DFT results

formula  space group  system  method  remark  result  experiment
titanium nickel palladium germanide Ti₃NiPd₂Ge₃  Amm2, orthorhombic  -  r2SCAN+rVV10  -  formation energy -0.7 eV/atom  -
Si5GeSn4  R3m  at 2 GPa  r2SCAN-L  -  DOS within ~0.2 eV of EF 0.023 states/eV per atom  -
ordered Mg₀.₈₇₅Cd₀.₁₂₅O  Pmmm, orthorhombic  -  DD-r2SCANH  -  computed band gap Eg 6.2 eV  -
ordered Mg₀.₂₅Cd₀.₇₅S₀.₅Se₀.₅  R3m, rhombohedral  under biaxial strain of -2% in the (0001) plane  LDA  -  strain energy 6.768 meV per atom; average in-plane stress (σxx + σyy)/2 (tensile > 0) -2.715 GPa  -
Ti4ZnCoN2  Amm2  -  PBEsol  -  formation energy -1.1 eV/atom  -
intermetallic SrCu  R3̄m, rhombohedral  [0001] axis strained uniaxially by -3%  SevenNet-l3i5 (machine-learned potential)  -  lowest zone-center optical phonon frequency (negative if imaginary) 72.76 cm^-1  -
Al4PAs3  P-4m2  +3% biaxial strain in the (001) plane  PBE0  -  computed band gap Eg 2.6 eV  -
potassium indium copper phosphide KIn₂Cu₃P₂  R3̄m, rhombohedral  -  WC  doubtful: it includes the strain energy of another functional's geometry  formation energy 0.0 eV/atom  -
rubidium yttrium selenide RbYSe₂  R3̄m, rhombohedral  -  HSE06  -  computed minimum vertical band gap 3.658 eV  -
intermetallic MgCuAl  Imma, orthorhombic  -  PBEsol  -  lowest zone-center optical phonon frequency (negative if imaginary) 88.97 cm^-1; electron-phonon coupling strength λ 0.195; electron mean free path at 300 K 23.65 nm  -
NaYPoTe  R3̄m, rhombohedral  -  PBEsol  -  computed band gap Eg 0.9 eV  -
scandium sulfide Sc₃S₂  R3̄m, rhombohedral  [112̄0], [0001] shear strain component = +6.75%  HSE06  -  DOS within ~0.2 eV of EF 0.605 states/eV per atom; strain energy 16.57 meV per atom; stress in shear 3.967 GPa  -
intermetallic Ta₂Nb₅  I4/mmm, tetragonal  -  optB88-vdW  -  computed band gap Eg 0.0 eV  -
titanium iron cobalt silicide TiFeCoSi  F4̄3m, cubic  under biaxial strain of +1.5% in the (001) plane  r2SCAN+SOC  -  magnetization M 0.3 μ_B/atom  unstrained TiFeCoSi (F-43m): saturation moment per atom = 0.3108 μB (magnetometry)
nickel silver nitride Ni₃AgN  Pm3̄m, cubic  under biaxial strain of -3% in the (001) plane  PBEsol  -  DOS within ~0.2 eV of EF 1.003 states/eV per atom; largest atomic spin magnetic moment 0.000 Bohr magnetons; strain energy 25.10 meV per atom; average in-plane stress (σxx + σyy)/2 (tensile > 0) -13.41 GPa  -
In5GaP5As  P3m1  +2% biaxial strain in the (11-20) plane  PBEsol  -  cell volume per atom 26 Å^3/atom  -
sodium lanthanum indium chloride NaLaIn₂Cl₆  R3, rhombohedral  -  LAK  doubtful  average electron effective mass 1.22 m_0  -
ScAgSiSn  Pmmm, orthorhombic  -  HSE06  -  formation energy -0.3 eV/atom  -
intermetallic Zn₃Au₄Sn  Im3̄m, cubic  -  HSE06  doubtful: it includes the strain energy of another functional's geometry  formation energy -0.1 eV/atom  -
rock-salt SrO  Fm-3m  -1.6% biaxial strain in the (001) plane  r²SCAN  -  computed band gap Eg 3.7 eV  unstrained SrO (Fm-3m): band gap = 5.77 eV
copper aluminum telluride CuAlTe₂  I4̄2d, tetragonal  biaxially strained by +3% in the (100) plane, cell otherwise fixed  MACE-MPA-0+D3(BJ) (machine-learned potential)  -  strain energy 17.51 meV per atom; average in-plane stress (σxx + σyy)/2 (tensile > 0) 3.219 GPa  -
B₂CS  I4̄2d, tetragonal  -  r²SCAN  -  elastic tensor component C13 98.38 GPa; elastic tensor component C33 494.1 GPa; elastic tensor component C44 251.8 GPa; isotropic Poisson ratio (VRH) 0.119; vL (polycrystal) 12.97 km s⁻¹; isotropic aggregate VS 8.530 km s⁻¹  -
potassium palladium hydride K₂PdH₆  Fm3̄m, cubic  -  PET-OMAD-S (machine-learned potential)  without LO-TO splitting  top zone-centre optical mode 1963 cm^-1  -
intermetallic TaPt  Pmma, orthorhombic  -  MACE-MPA-0 (machine-learned potential)  -  cell volume per atom 16 Å^3/atom  -
tau-MnAl  P4/mmm, tetragonal  -  r²SCAN  -  magnetization M 1.4 μ_B/atom  -
ordered Mo₀.₅W₀.₅F₅  P1̄, triclinic  -  HSE06  -  magnetization M 0.2 μ_B/atom  -
ScSbNi₂O₆  R3, rhombohedral  -  PBEsol+U  not the ground state  largest atomic spin magnetic moment 1.753 Bohr magnetons  ordered moment = 1.87 μB (for Ni, in a helical model with equal moments, at 1.7 K, by neutron diffraction, on a powder)
Lu₄NO₃  Pm3̄m, cubic  using the Sc₄NO₃ cell parameters  OFR2  -  DOS within ~0.2 eV of EF 0.218 states/eV per atom  -
silver zinc titanium sulfide Ag₂ZnTiS₄  I4̄, tetragonal  -  PBEsol  -  formation energy -0.7 eV/atom  -
pyrite-type GeN₂  -  at 10 GPa  TASK  -  computed band gap Eg 3.8 eV  -
BaYAg2  P4/mmm  -  SCAN+rVV10  -  cell volume per atom 27 Å^3/atom  -
Al2SiSe  I-42d  -  PET-OMAD-S (machine-learned potential)  -  Voigt–Reuss–Hill shear modulus 30.96 GPa; VRH Young's modulus 79.56 GPa; elastic tensor component C11 87.82 GPa; elastic tensor component C12 50.59 GPa; elastic tensor component C13 46.01 GPa; elastic tensor component C33 93.94 GPa  -